Calculated properties

Within LDA, Zn and Ti co-doped wurtzite GaN (8.33% and 8.33% of cation sites, respectively) (stress-free, one quasi-random Ga40Zn4Ti4N48 cell, uniform polarization reversal through the layered hexagonal structure) (remark: the same calculation in r2SCAN+rVV10 missed its lab check; real films switch at far lower fields) is found to have an intrinsic coercive field from max. dE/dP along the path, forward switching of 32.6 MV/cm and a theoretical intrinsic coercivity from the steepest slope of the polarization-reversal path, backward of 31.2 MV/cm.

Au_Ir at the unstable stacking fault along the 1/6[112̄] slip path on (111) in cubic Ir [Fm3̄m] was studied in RPBE on r2SCAN geometries (remark: not checked against measurements), where its E_seg at the site nearest the fault plane, negative for binding equals -0.303 eV.

Within r2SCAN, orthorhombic SnCu₂Te₃ [Imm2] (axes a < c < b) (remark: without dispersion, so weakly bound layers or chains may lie too far apart) is found to have an a-axis length of 4.362 Å, a lattice parameter b of 12.983 Å and a c of 6.080 Å. When SnCu2Te3 (Imm2) is measured, a = 4.274, b = 12.833 Å (powder XRD, on the paper's own axes).

A free-standing (110) slab, 0.81 nm thick, of cubic AlNi [Pm3̄m] (4 atomic layers) was studied in r2SCAN, where its N(E_F) equals 0.498 states/(eV atom).

orthorhombic Nb₂B₃ [Cmcm] was studied in HSE06 (remark: not checked against measurements), where its ρ₀λ product along a (constant mean free path approximation) equals 10.8 ×10⁻¹⁶ Ω m², its product of bulk resistivity and electron mean free path for current along b, with constant mean free path equals 14.9 ×10⁻¹⁶ Ω m², its product of bulk resistivity and electron mean free path for current along c, with constant mean free path equals 8.74 ×10⁻¹⁶ Ω m² and its direction-averaged ρ₀λ product (constant mean free path approximation) equals 10.9 ×10⁻¹⁶ Ω m².

Within harmonic transition-state theory on r2SCAN+rVV10//rev-vdW-DF2, the reaction CH2CH* → C2H2* + H* on Ru(0001) (remark: the same calculation in rev-vdW-DF2 missed its lab check on barriers) is found to have a lg(k_fwd/s⁻¹) at 200 °C of 9.5, a lg(k_fwd/s⁻¹) at 300 °C of 10.1, a lg(k_fwd/s⁻¹) at 400 °C of 10.6 and a 300 °C reverse rate constant per site at unit coverages, log10(k/s⁻¹) of 4.0.

Within ωB97M-V//ωB97X-D3(BJ), the gas-phase dissociation W(CO)4(NCMe)⁺ → W(CO)4 + MeCN⁺ (NCMe: acetonitrile) (remark: not checked against measurements; far from the other functionals) is found to have a 0 K dissociation energy of 6.60 eV.

The Zn_{Ga}-W_{In} associate in monoclinic ZnGaInO₄ [P2/m] (with its cations ordered, in its lowest form at each charge) was studied in DD-r2SCAN (remark: not checked against measurements), where its ε(+/2+) − E_v equals 2.73 eV, its d(E_T − E_V)/dp, +2/+1 level equals -31 meV/GPa and its pressure coefficient of the (+2/+1) transition level relative to the conduction band, as depth below the CBM equals 54 meV/GPa.

Within transition-state theory on optB88-vdW//r2SCAN+rVV10, tetrakis(dimethylamido)molybdenum adsorbed on a full inhibitor layer of acetic acid (bound by AcOH → C2H3O2* + ½ H2; 7.4 per nm²) on bare W(110) surface (1.48 nm² cell, gas at 10 Pa) (remark: not checked against measurements; with estimated vibrations) is found to have a lg θ_eq for molecular adsorption at 250 °C, with no reactions considered of -8.7.

the pre-abstraction complex for WOCl₄ + SiH₃ → WOCl₃ + SiH₃Cl (gas phase) (doublet) was studied in ωB97X-D3(BJ), where its summed atomic spin populations Σρ_spin of the reactant 1 fragment equals 0.07.

The Mo_{Ga} defect in beta-Ga₂O₃ [C2/m] (in its lowest form at each charge) was studied in DD-r2SCAN (remark: the supercell may bias an open shell's anisotropy; not checked against measurements), where its lowest eigenvalue of the elastic dipole tensor in charge state +2, with the Fermi level at the VBM (positive for lattice expansion) equals 2.5 eV, its intermediate principal value of the elastic dipole tensor (positive = expansive) for charge state +2, Fermi level at the VBM equals 7.2 eV and its largest elastic dipole eigenvalue at charge +2, Fermi energy at the valence-band maximum (positive if the lattice expands) equals 8.0 eV.

The reaction O(surface) + 1/2 S2(g) → S(surface) + 1/2 O2(g) on initially bare bixbyite In2O3(111), after replacing 10.1 O per nm² by S (1.78 nm² cell) was studied in HSE06//r2SCAN+rVV10 (remark: not checked against measurements; a rebuilt layer, which a real surface needn't reach), where its avg. reaction energy, zero to current coverage equals 0.96 eV.

Ta in place of Nb at the 180° domain wall on (11-20) in R3c LiNbO3 (the Y wall, charge 0, defect at (0.5, 0.5, 0.5) of the non-polar parent's rhombohedral cell, one defect per 82 Å² of wall) was studied in PBEsol on r2SCAN+rVV10 geometries (remark: not checked against measurements), where its easier-direction activation barrier for a domain-wall step across the defect equals 0.139 eV, its E_a for the wall step through the defect, harder direction equals 0.141 eV, its overall energy barrier for the domain wall to pass the defect, easier direction equals 0.208 eV, its overall energy barrier for the domain wall to pass the defect, harder direction equals 0.209 eV and its barrier to domain-wall motion in the defect-free reference, same wall area equals 0.172 eV.

AlMe2Cl adsorbed on Si(111) with one Cl on each top Si atom (coverage 0.87 per nm², intact) was studied in ωB97M-V//r2SCAN+rVV10 (remark: not checked against measurements), where its adsorption energy with respect to 1/2 (AlMe2Cl)2(g) equals 0.26 eV.

Within scalar-relativistic LDA, an isolated pair of neutral H and Rb atoms (lowest electronic state found, head-on collision, by centre-of-mass energy) (remark: not checked against measurements) is found to have a closest-approach distance at 1 eV of 1.461 Å, a closest-approach distance at 3 eV of 1.307 Å, a closest-approach distance at 10 eV of 1.032 Å, a closest-approach distance at 30 eV of 0.758 Å, a closest-approach distance at 100 eV of 0.505 Å and a closest-approach distance at 300 eV of 0.313 Å.

Within ωB97M-V/SMD//B3LYP-D4, the aq. reaction producing H₂O + SiH₂(OH)(SiH₃) from H₂O₂ + Si₂H₆ (undissociated molecules at 1 mol/L in pure water, no explicit solvent) (remark: checked against only a few measurements) is found to have a change in Gibbs energy on reaction at 25 °C of -406.1 kJ/mol and a ΔE_elec of reaction of -423.4 kJ/mol.